Computed values

Formula & Space group & System & Theory & Remark & Result & measured \\
\hline
Ge4Sn2SiC & Pm & - & MS-B86bl & doubtful: it includes the strain energy of another functional's geometry & ΔH_mix relative to Ge4Si3C (Pm) and Ge4Sn3C (Pm) 82.50 meV per atom & - \\
Zn2SnO4 & Cmmm & - & DFT-HSE06 & - & ΔHf -1.58 eV/atom & - \\
AuPd2V & Fmmm & - & DFT-r2SCAN & - & atomic volume 15.3 Å³/atom & - \\
In3V2 & C2/m & - & DFT-r2SCAN & without LO-TO splitting & maximum zone-center phonon frequency (no LO-TO splitting) 313 cm-1 & - \\
Ga3AlAs3N & Pmm2 & on the lattice of Ga3AlP3N & DFT-HSE06 & - & calculated E_gap 0.00 eV & - \\
SnPb3SSe2Te & Pmm2 & - & DFT-HSE06 & - & ΔHf -0.48 eV/atom & - \\
In2Mg2Se3Te2 & P-3m1 & - & rev-vdW-DF2 & - & crystallographic density Dx 4.976 g/cm³; mean NN distance 2.678 Å; unit cell dimension a 4.183 Å; c 16.96 Å; mean radius of the first coordination shell around the indium site 2.534 Å & - \\
C2TiV & P4/mmm & - & DFT-r2SCAN & - & K0 288 GPa & - \\
V4S5Te3 & P3m1 & - & r²SCAN+D3(BJ) & - & calculated E_gap 0.00 eV & - \\
MoSSe & Cm & ε_biax = +0.75% in the (100) plane & HSE06+D3(BJ) & - & calculated E_gap 1.15 eV & MoSSe (P3m1): band gap 1.96 eV (film, 1 layer, 13 K, scanning tunnelling spectroscopy) \\
1T-S2Ta & - & - & r²SCAN+D3(BJ) & - & DOS within ~0.2 eV of EF 0.511 states/eV per atom; average electron speed at the Fermi level 5.250 10⁵ m/s & - \\
2H-CrS2 & P63/mmc & +1.8% shear strain between [11-20] and [0001] & PET-MAD-S 1.6+D3(BJ) (machine-learned potential) & without LO-TO splitting & maximum zone-center phonon frequency (no LO-TO splitting) 507 cm-1 & - \\